Calculations on InCuO (C2/m) with SevenNet-0 (machine-learned potential) yield a volume of 17.0 Å³/atom.

Experiment gives unstrained YIr2 (Fd-3m) a volume of 17.75 Å³/atom (diffraction). Calculations on C15 YIr$_{2}$ (Fd-3m, No. 227) (-1.5% (001) biaxial strain) with DFT-r2SCAN yield a volume of 17.6 Å³/atom.

In the lab, Mn (I-43m) shows a volume of 12.20 Å³/atom (diffraction). With PET-OMat-S (machine-learned potential), we obtain for cubic Mn (Im-3m, No. 229) (remark: not the ground state) a volume of 11.3 Å³/atom.

Experiment gives unstrained Li2NiW2O8 (P-1) a volume of 10.34 Å³/atom (diffraction). With MACE-MPA-0 (machine-learned potential), we obtain for triclinic Li$_{2}$NiW$_{2}$O$_{8}$ (P-1, No. 2) (-1% (010) biaxial strain) a volume of 10.9 Å³/atom.

Calculations on trigonal Cd$_{3}$Zn$_{3}$STe$_{5}$ (P3m1, No. 156) with PET-OMat-S+D3(BJ) (machine-learned potential) yield a volume of 29.8 Å³/atom.

Calculations on tetragonal CsScNb$_{2}$O$_{7}$ (P4/mmm, No. 123) with MACE-MPA-0 (machine-learned potential) yield a volume of 15.7 Å³/atom.

With DFT-PBE, we obtain for tetragonal FeIr$_{2}$Ni$_{4}$Ge (P4/mmm, No. 123) (-1.5% (100) biaxial strain) a volume of 12.2 Å³/atom.

With SevenNet-0 (machine-learned potential), we obtain for tetragonal BaSc$_{2}$HfO$_{6}$ (P4/mmm, No. 123) a volume of 13.1 Å³/atom.

Calculations on tetragonal MgLaYO$_{4}$ (I4mm, No. 107) (under 6 GPa pressure) with DFT (LDA) yield a volume of 11.9 Å³/atom.

With PBE+D3(BJ), we obtain for Pd2Te2SeS (P3m1) (P3m1 order with 12% unlike pairs) a volume of 20.6 Å³/atom.

With PET-OMat-S (machine-learned potential), we obtain for orthorhombic ZrTi$_{9}$Ge$_{6}$ (Amm2, No. 38) (+1.6% (010) biaxial strain) a volume of 16.9 Å³/atom.

Calculations on cubic MgHgZn$_{2}$ (Fm-3m, No. 225) with DFT-PBEsol yield a volume of 17.5 Å³/atom.

With MACE-MPA-0 (machine-learned potential), we obtain for tetragonal CaSnTi$_{2}$O$_{6}$ (P4/mmm, No. 123) a volume of 12.0 Å³/atom.

Calculations on hexagonal Mg$_{5}$In (P-62m, No. 189) (+1.5% strain applied along the [0001] axis) with PET-MAD-S 1.6 (machine-learned potential) yield a volume of 22.7 Å³/atom.

Calculations on monoclinic InAlO$_{3}$ (C2/m, No. 12) (under 6 GPa pressure) with SevenNet-l3i5+D3(BJ) (machine-learned potential) yield a volume of 11.5 Å³/atom.

Calculations on orthorhombic Pt$_{3}$ZnO$_{6}$ (Cmmm, No. 65) with MACE-MPA-0 (machine-learned potential) yield a volume of 11.6 Å³/atom.